First-principles data

* Nb5W2 (space group I4/mmm): PET-OMat-S (machine-learned potential) volume per atom 17.6 A^3/atom
* V2WGe2 (space group P4/mbm): HSEsol volume per atom 13.8 A^3/atom
* orthorhombic Ru2AgCu3 (space group Amm2, No. 38), uniaxial strain ε = +3% along [001]: HISS average DOS within approximately ±0.2 eV of the Fermi level 0.491 states/eV per atom, E_strain 5.264 meV/atom, uniaxial stress (tension positive) 3.958 GPa
* C2H2N6O4 (space group P21/c), at 3 GPa: r²SCAN+D3(BJ) min. optical phonon freq. at Γ (imag. as negative) 49.68 cm⁻¹
* CrPtAl (space group P63/mmc): r2SCAN (remark: not the ground state) bulk modulus 153 GPa
* trigonal Zr2CuAsP (space group P3m1, No. 156): HSE06 (remark: doubtful: the run may have ended in a false, metastable or unconverged electronic or spin state) volume per atom 17.1 A^3/atom
* monoclinic C4H10F4PbS2 (space group P2_1/c, No. 14): rVV10 (remark: without LO-TO splitting) highest Γ-point phonon frequency 3078 cm⁻¹
* Cd3BiCl3 (space group Pm): r2SCAN (remark: doubtful: the cells may differ in a second way, such as a distortion that only some of them made, so their differences needn't come from the stated change) calculated energy gap 0.83 eV
* rhombohedral VCo5Al2 (space group R-3m, No. 166): HISS (remark: doubtful: the run may have ended in a false, metastable or unconverged electronic or spin state) magnetic moment 0.32 μB/atom
* A15 Cr3Ge: PBEsol reflectance R at λ = 589 nm 64.66 %, refractive index at 589 nm 3.757, refractive index at 193 nm 1.959, extinction coefficient κ (λ = 193 nm) 2.092
* tetragonal Ba3Ni2O6 (space group I4/mmm, No. 139): OFR2 calculated energy gap 0.00 eV
* WP (space group I41/amd): r2SCAN volume per atom 14.9 A^3/atom [experiment: WP (Pnma): volume 14.39 Å³/atom (diffraction)]
* Rb2LiCrI6 (space group P-3m1): SevenNet-l3i5 (machine-learned potential) volume per atom 39.9 A^3/atom
* Mg2NCl (space group P-6m2): r2SCAN calculated energy gap 0.00 eV
* tetragonal BeNaAgSiSe4 (space group I-4, No. 82), I-4 ordering, 33% unlike pairs: PET-OMat-S (machine-learned potential) formation energy per atom -0.51 eV/atom
* trigonal NbMo3Se6Te2 (space group P3m1, No. 156), -0.8% biaxial strain parallel to (0001): r²SCAN+D3(BJ) strain perpendicular to the (0001) plane 0.362 %